Computed values

Crystal & Space group & Theory & Volume [Å³/atom] & experiment \\
\hline
cubic aluminium (Al) & No. 225 & WC & 16 & volume 16.41 Å³/atom (diffraction) \\
monoclinic ordered Si0.5Ge0.375Sn0.125 & No. 6 & GFN1-xTB (tight binding) & 24 & - \\
rhombohedral potassium metatantalate (KTaO3) & No. 148 & MACE-MPA-0+D3(BJ) (machine-learned potential) & 15 & KTaO3 (Pm-3m): volume 12.69 Å³/atom (298 K, diffraction) \\
monoclinic IrMoO8Ru2 & No. 6 & r2SCAN & 11 & - \\
Zn3CdSe4 & P-43m & LDA & 23 & - \\
monoclinic AlAs3GaIn2P & No. 6 & PET-OMat-S (machine-learned potential) & 26 & - \\
orthorhombic MoReS4 & No. 51 & PBE+D3(BJ) & 17 & - \\
cubic ordered Al0.25In0.75N & No. 221 & PBE+D3 & 12 & - \\
zinc-blende indium monoantimonide & No. 216 & LDA & 34 & volume 34.12 Å³/atom (diffraction) \\
TiGeSi2N4O2 & P1 & PBEsol & 13 & - \\
spinel MnO4Ti2 & - & PBEsol & 11 & - \\
monoclinic CdMg4O6Zn & No. 8 & PBEsol & 13 & - \\
trigonal ordered GaTe0.75Se0.25 & No. 156 & PET-MAD-S 1.6+D3(BJ) (machine-learned potential) & 29 & - \\
hexagonal Sc6Te2V & No. 189 & PET-MAD-S 1.6 (machine-learned potential) & 23 & - \\
trigonal yttrium monobromide (YBr) & No. 164 & r²SCAN+D3(BJ) & 31 & - \\
monoclinic HfS2Se2Sn & No. 6 & PET-OMat-S+D3(BJ) (machine-learned potential) & 24 & - \\